DFT results

V5MoSi2 (space group P-4m2)
functional: RPA@r2SCAN
remark: doubtful: it includes the strain energy of another functional's geometry
ΔH_f: -0.44 eV per atom

BaMg2Si2O7 (space group C2/c), uniaxially strained by +2% along [100], zero transverse strain
functional: r2SCAN
static dielectric constant ε_0: 9.7

Rb2CuCl3 (space group I4/mmm)
functional: HSE06
calculated energy band gap: 3.13 eV

FeIrNiAl (space group Pmmm)
functional: PET-OMat-S (machine-learned potential)
compression modulus: 188 GPa

Ca3Ga3Si2SbO14 (space group P321)
functional: DD-RSH-CAM
calculated E_g^dir: 7.545 eV

Rb2Sb2OSe3 (space group P1)
functional: r2SCAN
volume per atom: 34.3 Å³/atom

hcp Ar, at 4 GPa
functional: HISS
calculated E_g^dir: 11.79 eV
hole effective mass m_h* harmonically averaged over directions: 1.768 mₑ
lab value: Ar (Fm-3m) at ambient pressure: band gap 14.2 eV (exciton series limit in absorption and reflection)

β-AgBiSe2, at 1.5 GPa
functional: MN12-L
strong-absorption onset (α = 10 μm⁻¹): 1.616 eV
reflectance at 589 nm: 56.20 %
index of refraction at 589 nm: 6.375
extinction coefficient κ (λ = 589 nm): 1.957
index of refraction at 193 nm: 1.117
extinction coefficient κ (λ = 193 nm): 1.527

Mn2CoPt2Ni (space group P4mm)
functional: HSE06
remark: not the ground state; doubtful: the cell isn't fully relaxed
ΔH_f: -0.58 eV per atom

Ag3CuAl4Te8 (space group P-4)
functional: r2SCAN
volume per atom: 29.8 Å³/atom

NaLuRhSb (space group P-43m)
functional: PET-MAD-S 1.6 (machine-learned potential)
volume per atom: 20.8 Å³/atom

K2AgF3 (space group P-3m1)
functional: TASK
effective mass of electrons: 0.97 mₑ

Mg4NiPd2Ag (space group R-3m)
functional: WC
volume per atom: 15.7 Å³/atom

NiPt3Te4 (space group Fmmm), biaxially strained by +1% in the (001) plane
functional: r2SCAN
cell length a: 7.833 angstrom
b: 7.989 angstrom
cell parameter along the c axis: 13.33 angstrom
density ρ: 9.193 g/cm3
mean nearest-neighbor separation: 2.550 angstrom
minimum first-shell coordination distance d_min of Ni: 2.514 angstrom

ordered In0.75Al0.25Sb (space group P2/m)
functional: PBEsol
volume per atom: 26.5 Å³/atom

Ti2HfS4Se2 (space group Cm)
functional: OFR2
calculated energy band gap: 0.15 eV

Sc3RuIr2Ga3 (space group P-62m)
functional: SevenNet-l3i5 (machine-learned potential)
volume per atom: 16.6 Å³/atom

Y2Pd3ZnSi4 (space group P-4m2), biaxially strained by +1% in the (001) plane
functional: HSE06
volume per atom: 17.2 Å³/atom

CdRuNi2C (space group P4/mmm), under uniaxial strain of +1.5% in the [100] direction
functional: HSE06
volume per atom: 12.0 Å³/atom

LaMnSiN (space group P4/nmm)
functional: PET-OMat-S (machine-learned potential)
single-crystal elastic constant C44: 71.52 GPa
polycrystalline Poisson's ratio ν (Hill average): 0.288
longitudinal acoustic velocity (polycrystalline average): 5.988 km/s
polycrystalline transverse sound velocity: 3.268 km/s
elastic Debye temperature θ_D: 433.1 K

Fe2ZnGa (space group I4/mmm)
functional: HSE06
DOS within ~0.4 eV of E_F: 0.257 states/eV per atom
max. atomic spin moment m_s: 2.920 Bohr magnetons

Nb2V2CN3 (space group Cmmm)
functional: RPA@r2SCAN
ΔH_f: -0.91 eV per atom

TlMnF3 (space group Pm-3m)
functional: TASK
calculated energy band gap: 4.07 eV

Pd4Ag2Hg (space group Immm)
functional: r2SCAN+SOC
DOS within ~0.2 eV of E_F: 0.580 states/eV per atom

SrNb2O5 (space group Cmmm)
functional: PBEsol
volume per atom: 12.2 Å³/atom

AgC2N3 (space group Cmcm), uniaxially strained by +2% along [001], zero transverse strain
functional: r2SCAN
E_strained − E_unstrained: 0.807 meV atom⁻¹
uniaxial stress σ (positive in tension): 0.924 GPa

MgGa2GeO6 (space group R-3)
functional: r2SCAN+rVV10
calculated energy band gap: 4.14 eV

Hf2V6SiGe3 (space group C2)
functional: OFR2
reflectance at 589 nm: 55.73 %
index of refraction at 589 nm: 3.217
index of refraction at 193 nm: 1.972
extinction coefficient κ (λ = 193 nm): 2.425

Ga2Al4N3P3 (space group P3m1)
functional: HSEsol
volume per atom: 14.9 Å³/atom

Ag2MgSiTe4 (space group I-4)
functional: HSE06
density ρ: 5.155 g/cm3
mean nearest-neighbor separation: 2.631 angstrom
cell length a: 6.385 angstrom
cell parameter along the c axis: 12.30 angstrom
average nearest-neighbor distance at the 4-coordinate Mg site: 2.788 angstrom

GaAlSe3 (space group Cmc2_1), under uniaxial strain of +2% in the [001] direction
functional: PET-OMat-S+D3(BJ) (machine-learned potential)
volume per atom: 23.5 Å³/atom

RbUO3Cl (space group P2_1/m), under uniaxial strain of +1% in the [100] direction
functional: SG4
average high-frequency dielectric constant: 3.523
mean long-wavelength refractive index: 1.877